First-principles data

compound  space group  case  method  remark  result  measured
germanium nitride  No. 159  -  PBE+D3  doubtful: it includes the strain energy of another functional's geometry  formation energy -0.10 eV per atom  Ge3N4 (phase not stated): formation enthalpy -65.3 kJ/mol (298 K)
aluminum arsenide  -  -  GFN1-xTB (tight binding)  -  bulk modulus 67 GPa  bulk modulus 74 GPa (X-ray diffraction in a diamond anvil cell)
WMoS2Se2  P3m1  +1% biaxial strain in the (0001) plane  PET-OMat-S+D3(BJ) (machine-learned potential)  -  energy relative to the unstrained cell 2.778 meV/atom; mean in-plane stress, positive in tension 2.368 GPa  -
RuNbMo₂O₁₀  No. 99  -  PET-OMat-S (machine-learned potential)  without LO-TO splitting  highest zone-center phonon 835 cm⁻¹  -
HfSnS₄  No. 7  -  PBEsol  -  theoretical band gap 0.32 eV  -
wurtzite magnesium oxide  No. 186  strained +2.25% in shear between [1-100] and [11-20]  PBEsol  -  static dielectric constant 6.1  unstrained MgO (periclase, Fm-3m): static permittivity 9.65 (at 1 MHz)
ZrNbC2  P4/mmm  -  PET-OMAD-S (machine-learned potential)  -  bulk modulus 248 GPa  -
KLaSn₂O₆  No. 123  +2% biaxial strain parallel to (110)  HSE03  -  theoretical band gap 2.04 eV  -
Ta2Al3C4  P63/mmc  at 7.5 GPa  r2SCAN  -  density of states within about 0.4 eV of the Fermi level 0.126 states/eV per atom  -
ordered VTe₁.₅S₀.₅  -  free-standing 2D crystal  rSCAN  -  magnetic moment 0.33 μB per atom  -
cubic perovskite AlBiO3  Pm-3m  -  r2SCAN+rVV10  doubtful  hole mass (harmonic mean over directions) 1.194 m_e  -
gamma-P3N5  Imm2  +1.2% biaxial strain in the (001) plane  PBEsol  -  lowest optical phonon at the zone centre (negative if imaginary) 242.3 cm⁻¹; mean electronic relative permittivity 5.358; long-wavelength refractive index (mean over directions) 2.315  -
ζ′-Au₅Sn  -  uniaxially strained by -2% along [11-20]  RPBE  -  density of states within about 0.2 eV of the Fermi level 0.276 states/eV per atom  -
TiCoBi  No. 216  -  PBEsol  without LO-TO splitting  highest zone-center phonon 244 cm⁻¹  -
VPt₂Se₆  No. 164  -  PBEsol  -  theoretical band gap 0.00 eV  -
Ge3SSeTe  I4mm  -  PBEsol  -  volume 22.6 Å³ per atom  -